Calculated properties

According to GW (G₀W₀@r²SCAN), Sr3MoO6 (space group C2/m) (uniaxial strain ε = -1.5% along [010]) has a calculated minimum direct band gap of 4.171 eV.

At the r2SCAN level, N (space group Cmcm) shows a calculated minimum direct band gap of 7.962 eV. In experiments on N2 (Pa-3), the optical gap is 8.5 eV (film, 6 K, VUV absorption).

According to HSE06, Na3GaI4 (space group I4/mmm) (+1.5% uniaxial strain along [110]) has a calculated minimum direct band gap of 2.753 eV, a strain-induced change in total energy of 0.456 meV per atom and a uniaxial stress σ (positive in tension) of 0.281 GPa.

According to r2SCAN, K2Au2SeS5 (space group C2) has a calculated minimum direct band gap of 2.173 eV.

According to rev-vdW-DF2, Bi3InS6 (space group R3m) (at 0.5 GPa) has a calculated minimum direct band gap of 0.674 eV.

At the HSEsol level, Ge2Sb2Se5 (space group Cm) (+1.5% axial strain along [100] at fixed cross-section) (remark: doubtful: the cells may differ in a second way, such as a distortion that only some of them made, so their differences needn't come from the stated change) shows a calculated minimum direct band gap of 0.329 eV.

According to HSEsol, HfZrTiO6 (space group P3m1) has a calculated minimum direct band gap of 3.570 eV.

According to GW (G₀W₀@HSE06), MgHg2Zn3Se6 (space group Pmm2) (at 2 GPa) has a calculated minimum direct band gap of 1.724 eV.

At the HSE06+D3 level, Ca2SOCl2 (space group C2) shows a calculated minimum direct band gap of 4.359 eV and a reciprocal of the direction-averaged inverse hole effective mass of 1.677 mₑ.

At the HLE16 level, Sr2LuNbO6 (space group C2/m) shows a calculated minimum direct band gap of 3.425 eV.

According to HSE06, a freestanding sheet of Ge2Bi2Se5 (biaxial strain ε_∥ = +0.5%) has a calculated minimum direct band gap of 1.151 eV, a reciprocal of the direction-averaged inverse hole effective mass of 1.008 mₑ, a strain-induced change in total energy of 0.368 meV per atom and a mean normal membrane stress (tension positive) of 0.830 N/m.

At the HSEsol level, BiSeCl (space group P21/m) shows a calculated minimum direct band gap of 2.189 eV and a median photon energy of the optical transitions of 4.605 eV.

At the HSEsol level, CsAcSe2 (space group P63/mmc) (lattice fixed to that of CsAcTe2) shows a calculated minimum direct band gap of 3.053 eV.

At the r2SCAN level, MgAg2SnSe4 (space group I-42m) ((110) in-plane biaxial strain of +1.5%) shows a calculated minimum direct band gap of 0.379 eV.

At the r2SCAN level, Cd4SnSiO8 (space group P2/m) shows a calculated minimum direct band gap of 1.301 eV.

At the HSE06 level, ScNbO4 (space group C2/c) shows a calculated minimum direct band gap of 5.138 eV and a ΔE (vs. P-4m2 phase) of -119.7 meV per atom. Experiment gives ScNbO4 (P2/c) an optical gap of 4.8 eV (from a fit with excitons, not a Tauc plot, at room temperature, by diffuse reflectance, on a powder).

At the optB88-vdW level, Mo4Te5S3 (space group Cm) (+3% shear strain between [001] and [010]) shows a calculated minimum direct band gap of 1.010 eV.

At the HSE06+D3 level, C16H4F6As2S2 (space group P-1) shows a calculated minimum direct band gap of 2.154 eV.

According to HSE06, Fr4NaAg3S4 (space group C2/m) (under 4 GPa pressure) has a calculated minimum direct band gap of 3.099 eV.

According to HSE06, Sn2H2Cl4 (space group P21/c) (at 2 GPa) has a calculated minimum direct band gap of 4.218 eV and a reciprocal of the direction-averaged inverse hole effective mass of 1.308 mₑ.

According to HSE06, Lu3NbO7 (space group Pnma) has a calculated minimum direct band gap of 4.544 eV, a G_Hill of 83.01 GPa, an aggregate Young's modulus Y (VRH) of 209.1 GPa, a Poisson's ratio from the Hill-averaged bulk and shear moduli of 0.259, a speed of sound (longitudinal, polycrystalline) of 5.438 km/s and an isotropic aggregate V_S of 3.100 km/s. Experiment gives Lu3NbO7 (alloy, Fm-3m) a band gap of 3.8 eV (absorption edge in optical transmission).

According to HSE06, CoI3 (space group C2/m) has a calculated minimum direct band gap of 1.677 eV.

According to HSE06, Zr2N2O (space group I4/mmm) (+3% biaxial strain in the (100) plane, other dimensions held) has a calculated minimum direct band gap of 2.986 eV.

According to SCAN0, BaSr2MgSb2O (space group I4mm) has a calculated minimum direct band gap of 2.240 eV.

At the GW (G₀W₀@r²SCAN) level, MgCd2Hg2Te5 (space group Imm2) (+1.5% biaxial strain in the (001) plane) shows a calculated minimum direct band gap of 0.939 eV.

At the HSE06 level, Mg2AsN3 (space group Cmce) shows a calculated minimum direct band gap of 3.238 eV.

According to PBEsol+SOC, MgGeSe2 (space group P4/mmm) (remark: doubtful: the gap is so narrow that the bands may be crossed or inverted) has a calculated minimum direct band gap of 0.094 eV.

At the HISS level, MgCdGe (space group F-43m) (+0.75% uniaxial strain along [111]) shows a calculated minimum direct band gap of 0.720 eV.

According to evGW0@r²SCAN, ZrPtS3Se (space group Pm) has a calculated minimum direct band gap of 1.829 eV and a median photon energy of the optical transitions of 4.578 eV.

At the HSE06 level, MgSnZn4O6 (space group P3) shows a calculated minimum direct band gap of 3.003 eV.

According to rev-vdW-DF2, M'-YTaO4 (space group P2/c) (+3.6% shear strain between [100] and [010]) has a calculated minimum direct band gap of 4.495 eV. Experiment gives unstrained YTaO4 (C2/c) a band gap of 5.0 eV (transmittance).

According to r²SCAN+D3(BJ)-ATM, C20H14N2S6 (space group P21/c) (under 3 GPa pressure) (remark: doubtful: the cell isn't fully relaxed) has a calculated minimum direct band gap of 0.692 eV.